DFT results

Calculations on monoclinic Tl2TeSe3 [C2/c] with r2SCAN+rVV10 yield a plasma frequency of 0.29 eV, a Fermi velocity vF (rms) of 2.16 ×10⁵ m/s, a lowest Drude plasma frequency of 0.25 eV and a Drude plasma energy (maximum over directions) of 0.31 eV. With r²SCAN, we obtain for tetragonal Sc2MoInC [P4/mmm] a R at λ = 450 nm of 44 %, a R at λ = 550 nm of 46 %, a R at λ = 633 nm of 55 % and a R at λ = 650 nm of 57 %. With r²SCAN, we obtain for triclinic Rb2H7P3O9 [P-1] a 11 component of the elastic stiffness tensor in Voigt notation of 36.2 GPa, a 12 component of the elastic stiffness tensor in Voigt notation of 10.9 GPa, a 13 component of the elastic stiffness tensor in Voigt notation of 12.0 GPa, a 22 component of the elastic stiffness tensor in Voigt notation of 20.9 GPa, a 23 component of the elastic stiffness tensor in Voigt notation of 14.2 GPa and a 33 component of the elastic stiffness tensor in Voigt notation of 28.7 GPa. Calculations on WS2 [P-6m2] with r2SCAN+rVV10 yield a calculated minimum vertical gap between the valence and conduction bands of 1.95 eV and a calculated SOC-corrected band gap of 1.35 eV. When WS2 (P-6m2) is measured, the optical gap is 2.0 eV (film, 1 layer, photoluminescence). When WS2 (phase not stated) is measured, the smallest direct gap is 1.93 eV (single crystal, 5 K, exciton transition at K point, optical absorption). With r²SCAN, we obtain for Cu5ZnIn2 [P4/mmm] a modulus of elasticity in shear of 25.0 GPa, a modulus of elasticity of 70.3 GPa, a ν of 0.40, a mass density of 8.99 g/cm3, a bulk modulus (K) of 122 GPa and an AU of 17. With r2SCAN+U, we obtain for monoclinic Ba2CoRuO6 [Cm] an effective density of states for holes at T = 300 K of 5.5e+20 per cm³, a VB1–VB2 splitting in the spin channel of the VBM of 0.02 eV and a separation of the valence-band edges of the two spin channels of 0.23 eV. Calculations on orthorhombic RhPt2Zn [Cmmm] with r²SCAN yield a distance between the nearest platinum and zinc atoms of 2.72 Å and a distance between the nearest rhodium and platinum atoms of 2.72 Å. With r2SCAN+rVV10, we obtain for monoclinic Tl3La2CeS6 [C2/m] an average volume per atom of 28.6 A^3/atom. With HSE06, we obtain for orthorhombic Pr2ThS5 [Pnma] (remark: 4f levels left out) a calculated minimum vertical gap between the valence and conduction bands of 2.22 eV, a calculated SOC-corrected band gap of 2.15 eV and a calculated spin-orbit-corrected direct band-gap energy of 2.15 eV. With r2SCAN+U, we obtain for rhombohedral PbCu2MnCl6 [R-3] an energy above the convex hull of 50 meV atom⁻¹, a mass density of 4.12 g/cm3 and a formation enthalpy with spin-orbit coupling of -1.063 eV/atom. With r2SCAN+U+rVV10, we obtain for monoclinic CrF4 [P2_1/c] a chromium 3d occupation number per atom of 3.7, an occupied Cr 3d band center relative to the valence band maximum of -3.70 eV, a fluorine 2p occupation number per atom of 5.5 and an occupied F 2p band center relative to the valence band maximum of -3.58 eV. Calculations on Li5FeSi2O8 [C2] with r2SCAN+U yield a calculated minimum vertical gap between the valence and conduction bands of 2.88 eV. With r²SCAN, we obtain for tetragonal Pt6In2BP [I4mm] a calculated SOC-corrected band gap of 0.00 eV. Calculations on monoclinic La2O2(SO4) [C2/c] with r²SCAN yield an oxygen 2p occupation number per atom of 4.8 and an occupied O 2p band center relative to the valence band maximum of -2.41 eV. With r²SCAN, we obtain for L11 CoPt [R-3m] a C_abs/V of a small sphere in water (400–700 nm) of 12 μm²/μm³ and a C_abs/V of a small sphere in water (700–1350 nm) of 3.3 μm²/μm³. With r²SCAN, we obtain for hexagonal MgNi6As3P [P-6m2] a nickel 3d occupation number per atom of 8.9, a band center ε_3d − EF of occupied Ni states of -2.42 eV, an arsenic 4s occupation number per atom of 1.7, a band center ε_4s − EF of occupied As states of -12.30 eV, an arsenic 4p occupation number per atom of 3.9 and a band center ε_4p − EF of occupied As states of -4.87 eV. With r2SCAN+rVV10, we obtain for rock-salt PuBi an average Bader charge of Pu of 1.41 e and an average Bader charge of Bi of -1.41 e. With r²SCAN, we obtain for SmRhO3 [Pnma] a 44 component of the elastic stiffness tensor in Voigt notation of 46.5 GPa, a 55 component of the elastic stiffness tensor in Voigt notation of 123 GPa and a 66 component of the elastic stiffness tensor in Voigt notation of 84.6 GPa. With r2SCAN+rVV10, we obtain for monoclinic C7H3NO4Pb [P2_1/c] a distance between the nearest carbon and hydrogen atoms of 1.08 Å, a distance between the nearest carbon and oxygen atoms of 1.24 Å, a distance between the nearest carbon and nitrogen atoms of 1.33 Å and a distance between the nearest lead and oxygen atoms of 2.42 Å. Calculations on CaSc5S6 [C2/m] with r²SCAN yield a luminous transmittance T_lum for a 10 nm thin film of 83 %, a hyperbolic bandwidth of 0.00 eV and a mean imaginary part of the interband dielectric function from 800 to 2500 nm of 11. With r²SCAN, we obtain for La2Au2In [P4/mbm] an indium 5s occupation number per atom of 1.3, a band center ε_5s − EF of occupied In states of -5.23 eV, an indium 5p occupation number per atom of 2.2 and a band center ε_5p − EF of occupied In states of -1.76 eV. With r²SCAN, we obtain for Mg14ZnBi [Amm2] a 44 component of the elastic stiffness tensor in Voigt notation of 17.0 GPa, a 55 component of the elastic stiffness tensor in Voigt notation of 15.5 GPa and a 66 component of the elastic stiffness tensor in Voigt notation of 16.7 GPa. With r²SCAN, we obtain for tetragonal PaCu4Al2 [I4/mmm] a calculated E_gap of 0.00 eV. Calculations on tetragonal TiCo2Zn [P4/mmm] with r²SCAN yield a calculated E_gap of 0.00 eV. With r²SCAN, we obtain for orthorhombic MgIr [Cmmm] a D(EF) with spin-orbit interaction of 0.30 per eV per atom and a cohesive energy with SOC of 4.34 eV/atom. With r²SCAN, we obtain for orthorhombic YPd4P2 [Cmmm] an electric field gradient (EFG) Vzz at yttrium nuclei of -5.61 ×10²¹ V/m², a η of the EFG at Y of 0.32, an electric field gradient (EFG) Vzz at phosphorus nuclei of 4.93 ×10²¹ V/m² and a η of the EFG at P of 0.07. With r2SCAN+rVV10, we obtain for BiRh2Te2 [P63/mmc] a C_abs/V of a small sphere in water (400–700 nm) of 17 μm²/μm³ and a C_abs/V of a small sphere in water (700–1350 nm) of 4.7 μm²/μm³. With r²SCAN, we obtain for La6Rh2IrPt [R3] an imaginary part of the interband dielectric function at 0.5 eV of 49, an imaginary part of the interband dielectric function at 0.75 eV of 37, an imaginary part of the interband dielectric function at 1 eV of 33, an imaginary part of the interband dielectric function at 1.25 eV of 29, an imaginary part of the interband dielectric function at 1.5 eV of 22 and an imaginary part of the interband dielectric function at 2 eV of 14. With r²SCAN, we obtain for CuZn2 [Cmcm] a C_abs/V of a small sphere in water (400–700 nm) of 16 μm²/μm³ and a C_abs/V of a small sphere in water (700–1350 nm) of 1.6 μm²/μm³. Calculations on monoclinic TlTiSnCl6 [C2/c] with r2SCAN+U+rVV10 shifted to the HSE06 gap yield a static index of refraction (electronic only) of 1.98, a high-frequency relative permittivity of 3.92, a refractive index n (λ = 589 nm) of 2.07, a Δn(λ → ∞) of 0.155, a birefringence Δn at 589 nm of 0.210 and an E_onset (direct absorption, α = 1/μm) of 2.68 eV. Calculations on monoclinic AgAsO2 [C2] with r²SCAN yield a 46 component of the elastic stiffness tensor in Voigt notation of -9.2 GPa. With HSE06, we obtain for triclinic AgPu(PO4)2 [P-1] a calculated E_gap of 2.30 eV.